Calculated properties

| Crystal | Symmetry | Case | Theory | Volume [Å³/atom] | observed |
|---|---|---|---|---|---|
| monoclinic Mn₂₄Pd₅ | C2, no. 5 | - | DFT (r2SCAN) | 14.4 | - |
| orthorhombic Zn₄SnO₅ | Pbca, no. 61 | - | r²SCAN+rVV10 | 13.3 | - |
| monoclinic iron ditelluride (FeTe₂) | C2/m, no. 12 | - | DFT (r2SCAN) | 25.5 | FeTe2 (Pnnm): volume = 21.44 Å³/atom (diffraction) |
| monoclinic MgZnGa₂O₅ | C2/m, no. 12 | NSP calculation | r²SCAN+U | 10.3 | - |
| Fe2Ru3RhSn2 | I-42d | - | DFT (r2SCAN) | 14.8 | - |
| monoclinic Sn₃SiO₅ | C2, no. 5 | - | r²SCAN+rVV10 | 15.7 | - |
| tetragonal CuGe₂Sb₂ | I4₁/amd, no. 141 | - | r²SCAN+rVV10 | 25.5 | - |
| trigonal Cr₂Si | P31m, no. 157 | - | DFT (r2SCAN) | 13.2 | - |
| orthorhombic GeMoO₅ | Pbcn, no. 60 | - | r²SCAN+rVV10 | 10.9 | - |
| triclinic PmP₂O₆Br | P-1, no. 2 | - | r²SCAN+rVV10 | 16.2 | - |
| cubic Pt₃S₂ | I2₁3, no. 199 | - | r²SCAN+rVV10 | 23.3 | - |
| orthorhombic Ba₃Zn₂O₅ | Ccce, no. 68 | - | DFT (r2SCAN) | 17.4 | - |